Simulation summary

Compound, Space group, Case, Functional, Remark, Result, measured
tetragonal Ba2Hf2N3F3, #115, -, PET-MAD-S 1.6+D3(BJ) (machine-learned potential), -, elastic constant C44 60.81 GPa, -
trigonal GeSi5, #156, -, PET-MAD-S 1.6 (machine-learned potential), -, B_0 84 GPa, -
monoclinic ordered LiTa0.5Nb0.5O3, #5, -0.75% biaxial strain parallel to (001), SevenNet-0 (machine-learned potential), -, strain energy E_s 0.925 meV atom⁻¹; half-trace of the in-plane stress tensor (compression negative) -1.594 GPa, -
alpha-SnO, #129, +1.2% biaxial strain parallel to (001), PBE+D3(BJ), without LO-TO splitting, ω_max(Γ) 430 cm⁻¹, -
rhombohedral Zn2HfSnO6, #146, [11-20] axis strained uniaxially by -0.5%, SevenNet-l3i5+D3(BJ) (machine-learned potential), -, mean atomic volume 11.6 Å³/atom, -
tetragonal AlPt2, #139, -, DFT-PBE, doubtful, mean Fermi velocity ⟨v_F⟩ 7.963 10⁵ m/s, -
tetragonal Co2Pd3Si10, #139, +1.6% biaxial strain parallel to (001), vdW-DF, -, DOS within ~0.4 eV of E_F 0.337 states/eV per atom; half-trace of the in-plane stress tensor (compression negative) 1.159 GPa, -
rhombohedral CsAuC2N2, #148, -, DFT-PBEsol, doubtful, hole effective mass (harmonic mean over directions) 1.803 mₑ, -
tetragonal ordered In0.5Ga0.5S, #123, -, RPBE, doubtful, mean Fermi velocity ⟨v_F⟩ 7.347 10⁵ m/s, -
Cs3Rb, Fm-3m, +1% biaxial strain in the (111) plane, PW91, -, DOS within ~0.2 eV of E_F 0.740 states/eV per atom; mean Fermi velocity ⟨v_F⟩ 5.846 10⁵ m/s, -
monoclinic TiTaNb3Ru5, #6, -, DFT (r2SCAN), -, DOS within ~0.2 eV of E_F 0.360 states/eV per atom, -
γ-TiCu, P4/nmm, at 8 GPa, DFT-PBEsol, -, dilatation ΔV/V -4.824 %, -
trigonal ordered Sc0.5Al0.5N, #156, -, GW (G0W0 from PBE), -, calculated E_gap 4.39 eV, -
MgP2SnS6, -, freestanding sheet, DFT (LDA), -, valence band maximum below the vacuum level 6.00 eV, -
orthorhombic ordered Hf0.5Zr0.5O2, #47, -, LAK, doubtful: it includes the strain energy of another functional's geometry, formation energy from the elements -3.85 eV/atom, -
hexagonal HfSiO4, #187, -4.5% biaxial strain parallel to (0001), DFT-PBEsol, -, mean atomic volume 22.0 Å³/atom, unstrained HfSiO4 (I41/amd): volume 10.73 Å³/atom (diffraction)
tetragonal ordered InP0.5As0.25Sb0.25, #115, -, DFT-PBEsol, -, a 4.309 Å; lattice constant c 12.18 Å; density 5.271 g/cm3; nearest-neighbor distance averaged over all atoms 2.610 Å; shortest bond length from Sb to its first coordination sphere 2.768 Å; distance from antimony to the furthest atom in its first coordination sphere 2.768 Å, -
cubic ordered Ta0.25Nb0.75, #225, +2% biaxial strain parallel to (001), DFT-PBEsol, -, DOS within ~0.2 eV of E_F 1.469 states/eV per atom; mean Fermi velocity ⟨v_F⟩ 5.163 10⁵ m/s; strain energy E_s 10.61 meV atom⁻¹; half-trace of the in-plane stress tensor (compression negative) 4.939 GPa, -
orthorhombic FeNi3B2, #42, +0.75% biaxial strain parallel to (100), DFT-PBEsol, -, DOS within ~0.2 eV of E_F 0.800 states/eV per atom; DOS spin polarization near E_F -30.62 %; largest single-site spin moment (m_max) 2.042 μB, -
monoclinic GeZr2O6, #5, [001] axis strained uniaxially by +1.5%, HSE06@PBE, -, calculated E_gap 6.17 eV, -
orthorhombic Ti2MoVSi4, #25, +3% biaxial strain parallel to (010), DFT-PBE, -, distance from titanium to the furthest atom in its first coordination sphere 3.026 Å; (010) out-of-plane strain -2.557 %, -
Co2Si-type Ni2Ge, -, -0.5% biaxial strain parallel to (100), PET-MAD-S 1.6 (machine-learned potential), -, mean atomic volume 11.5 Å³/atom, -
monoclinic Sc2Cd3SnO8, #8, [001] axis strained uniaxially by +3%, SevenNet-0+D3(BJ) (machine-learned potential), -, mean atomic volume 14.2 Å³/atom, -
Cd2SSe, R3m, -, PBE+D3(BJ), -, elastic constant C33 84.92 GPa; elastic constant C44 12.47 GPa, -